First-principles data

compound & space group & system & functional & remark & result & experiment \\
\hline
4H-germanium & P6_3/mmc, hexagonal & +2% biaxial strain in the (0001) plane, other dimensions held & r²SCAN & - & E_strain 10.88 meV atom⁻¹; average in-plane stress (tensile positive) 3.295 GPa & - \\
SnGe & I-4m2, tetragonal & -1% uniaxial strain along [110] & GFN1-xTB (tight binding) & - & volume per atom 20 Å³/atom & - \\
lithium zinc antimonide & P6_3mc, hexagonal & +1.2% uniaxial strain along [010] & PET-OMat-S (machine-learned potential) & - & E_strain 0.496 meV atom⁻¹; applied uniaxial stress (σ > 0 for tension) 0.646 GPa & - \\
CdZnSeTe & Pm, monoclinic & +1% biaxial strain in the (001) plane & GGA-PBE & - & conduction-band effective mass 0.06 m₀ & - \\
Mn5O8 & C2/m, monoclinic & -3.6% uniaxial strain along [010], other dimensions held & GGA-PBEsol & - & highest spin magnetic moment among all atomic sites 3.817 Bohr magnetons & unstrained Mn5O8 (C2/m): ordered moment 2.4 μB (for Mn, 9 K, neutron powder diffraction) \\
PbVBO4 & Cmce, orthorhombic & - & r²SCAN & - & net magnetic moment μ 0.3 μB per atom & - \\
Hg2SSe & P-4m2, tetragonal & - & GGA-PBE & - & volume per atom 29 Å³/atom & - \\
Pt4GeSi3 & Pm & - & GGA-PBEsol & - & volume per atom 15 Å³/atom & - \\
FeB-type titanium monosilicide & Pnma, orthorhombic & - & GGA-PBEsol & - & cell length a 6.455 Å; b-axis lattice constant 3.621 Å; cell parameter along the c axis 4.964 Å; volumetric mass density 4.348 g/cm3; mean NN distance 2.468 Å; minimum first-shell distance around Si 2.391 Å & a = 6.55, b = 3.64, c = 4.99 Å (published cell of synthetic TiSi, on the paper's own axes), density 4.21 g/cm³ (X-ray) \\
HgCd2SeTe2 & Imm2, orthorhombic & - & Stillinger-Weber (force field) & without LO-TO splitting & ω_max(Γ) 228 cm^-1 & - \\
CoNiGeSi & Pm, monoclinic & - & rSCAN & - & electronic density of states near the Fermi level (within about 0.2 eV) 0.336 states/eV per atom & - \\
Pb2SSe & P2/m & - & HSE & - & calculated min. direct gap 0.712 eV & PbS0.5Se0.5 (alloy, Fm-3m): band gap 0.33 eV (300 K) \\